Computed values

optB88-vdW predicts that cubic Co2FeGa (space group Fm-3m) has a magnetization M of 1.25 μB per atom. Experiment gives it a saturation moment per atom of 1.26 μB.